How well do first-principles methods describe Zn2P2S6 (C2/m)?

Band gap: calculated: PBEsol 1.98 eV; TASK 3.33 eV; G₀W₀@r2SCAN, plus r2SCAN's shift by spin-orbit coupling, on the r2SCAN+rVV10 structure 3.49 eV; G₀W₀@PBE, on the r2SCAN+rVV10 structure 3.23 eV; PBE0 3.88 eV; LDA 1.84 eV; r2SCAN+rVV10 2.51 eV; GW (G₀W₀@r2SCAN) 3.49 eV; BLYP+D3 2.17 eV; HSE06 3.18 eV; DD-RSH-CAM with spin-orbit coupling, on the r2SCAN+rVV10 structure 3.71 eV; r2SCAN 2.49 eV; evGW0, on the r2SCAN+rVV10 structure 3.67 eV; PBE 1.97 eV | experiment: 3.4 eV (optical gap); 3.3 eV (optical absorption); 3.5 eV
Density: calculated: HSEsol 3.16 g/cm³; r2SCAN+D4 3.22 g/cm³; r2SCAN+rVV10 3.23 g/cm³; r2SCAN+D3(BJ) 3.254 g/cm³; optB86b-vdW 3.22 g/cm³; HSE06 2.83 g/cm³; r2SCANh 3.08 g/cm³; r2SCAN 3.08 g/cm³; rev-vdW-DF2 3.22 g/cm³; PBEsol 3.19 g/cm³; HSE06+D3 3.38 g/cm³; PBE+D3(BJ) 3.311 g/cm³ | experiment: 3.24 g/cm³ (monoclinic, calculated from lattice parameters, X-ray); 3.18 g/cm³ (monoclinic); 3.207 g/cm³ (monoclinic, calculated from lattice parameters, X-ray)
Highest zone-center phonon (calculated without LO-TO splitting): calculated: HSE06+D3(BJ) 594.2 cm⁻¹; r2SCAN+D4 567 cm⁻¹; rVV10 525 cm⁻¹; r2SCAN+rVV10 565 cm⁻¹; r2SCAN+D3(BJ) 569.1 cm⁻¹; LDA 560.6 cm⁻¹; PET-MAD-S 1.6+D3(BJ) (machine-learned potential) 545 cm⁻¹ | experiment: 577.8 cm⁻¹ (295 K, Raman)